When h-BN is calculated with DFT-LDA, the bulk elastic modulus is 157 GPa. When it is measured, the bulk modulus is 36.5 GPa (hexagonal).

We ran MACE-MPA-0 (machine-learned potential) on VTaO5 (space group P2/m) and found that its volume is 13 Å³ per atom. In the lab, VTaO5 (Pnma) shows a volume of 16.19 Å³/atom (diffraction).

When VCa2N3 (space group C2/c) (at a pressure of 6 GPa) is calculated with GGA-PBEsol, the lattice parameter a is 5.409 Å, the lattice constant b is 10.17 Å, the unit cell dimension c is 11.35 Å, the mass per unit volume is 3.687 g cm⁻³, the mean NN distance is 1.963 Å and the shortest bond length from N to its first coordination sphere is 1.730 Å. As measured, VCa2N3 (C2/c) has a = 5.595, b = 10.41, c = 11.622 Å (powder, 293 K, diffraction, on the paper's own axes).

We ran r²SCAN+rVV10 on TiGeSi2O8 (space group Immm) (remark: doubtful: it includes the strain energy of another functional's geometry) and found that its heat of formation is -2.8 eV/atom.

We ran rVV10 on Ge2SeCTe5 (space group P3m1) (remark: doubtful) and found that its density of states within about 0.2 eV of the Fermi energy is 0.198 states/eV per atom.

We ran PET-MAD-S 1.6 (machine-learned potential) on Mg2Zn2SeTe3 (space group Pmm2) (remark: without LO-TO splitting) and found that its maximum zone-center phonon frequency (no LO-TO splitting) is 287 1/cm.

When Ti3NbO8 (space group C2/m) (+2.4% isotropic strain within the (001) plane) is calculated with GGA-PBEsol, the lattice parameter a is 9.537 Å, the lattice constant b is 6.067 Å, the unit cell dimension c is 4.514 Å, the mass per unit volume is 4.635 g cm⁻³, the mean NN distance is 1.985 Å and the shortest bond length from Nb to its first coordination sphere is 2.000 Å.

When cubic PbZrO3 (space group Pm-3m) is calculated with GGA-PBEsol, the mass per unit volume is 8.103 g cm⁻³, the mean NN distance is 2.242 Å, the lattice parameter a is 4.141 Å and the average nearest-neighbor distance at the 6-coordinate Zr site is 2.070 Å. Measurements on it find a density of 7.9826 g/cm³ (cubic perovskite, 520 K, X-ray density from lattice constant) and a = 4.15 Å (cubic, 573 K).

When Zn (space group P6/mmm) is calculated with GGA-PBEsol, the mass per unit volume is 7.443 g cm⁻³, the mean NN distance is 2.565 Å, the lattice parameter a is 4.321 Å, the unit cell dimension c is 2.707 Å and the average distance from the Zn site to its first coordination shell is 2.759 Å. Experimentally, Zn (distorted hcp, P63/mmc) has a density of 7.14 g/cm³ (298 K).

We ran PW91+SOC on SnSi3C2Ge2 (space group Pmm2) (remark: doubtful: it includes the strain energy of another functional's geometry) and found that its heat of formation is 0.4 eV/atom.

When ZnMgO2 (space group P3m1) (-0.75% isotropic strain within the (0001) plane) is calculated with GGA-PBEsol, the volume is 12 Å³ per atom.

When Cd2SSe (space group Cm) is calculated with vdW-DF-C09, the volume is 27 Å³ per atom.

We ran SevenNet-l3i5 (machine-learned potential) on GeHfO4 (space group P21/m) (ε_[100] = +1.5%, uniaxial) (remark: doubtful) and found that its total energy per atom referenced to zero strain is 0.893 meV per atom and its σ_uniaxial (tensile > 0) is 1.084 GPa.

When a sheet of CdZnCl4 is calculated with PW91, the electron affinity (EA) is 4.0 eV.

When Ni2Cu (space group I4/mmm) is calculated with GGA-PBEsol (remark: doubtful: it includes the strain energy of another functional's geometry), the heat of formation is 0.0 eV/atom.

We ran PET-MAD-S 1.6 (machine-learned potential) on Zn5S4Te (space group I-4m2) and found that its heat of formation is -0.9 eV/atom.

We ran GGA-PBEsol on pyrochlore Ta2Cd2O7 and found that its heat of formation is -2.3 eV/atom.

When an ultrathin sheet of MnCu2Br6 (in-plane strain: +3%, biaxial) is calculated with DFT-LDA, the computed band gap is 0.1 eV.

We ran PET-OMAD-S (machine-learned potential) on MoWGe2 (space group P21) and found that its volume is 15 Å³ per atom.

When CoFe3B2 (space group Fmm2) is calculated with PET-OMat-S (machine-learned potential), the volume is 9 Å³ per atom.

When hcp Hf (-1.5% isotropic strain within the (10-10) plane) is calculated with GGA-PBEsol, the computed band gap is 0.0 eV. Measurements on unstrained Hf (hcp, P63/mmc) find a band gap of 0 eV (a metal, no gap).

We ran r²SCAN on PbFeO2 (space group P4/mmm) and found that its volume is 14 Å³ per atom.

We ran GGA-PBE on CoRuSi2 (space group P21) and found that its density of states within about 0.2 eV of the Fermi energy is 0.562 states/eV per atom, its spin polarization ratio near the Fermi energy is -12.03 % and its maximum site-projected spin moment is 0.564 μ_B.

We ran rVV10 on Mo2N (space group P63/mmc) and found that its density of states within about 0.2 eV of the Fermi energy is 0.816 states/eV per atom.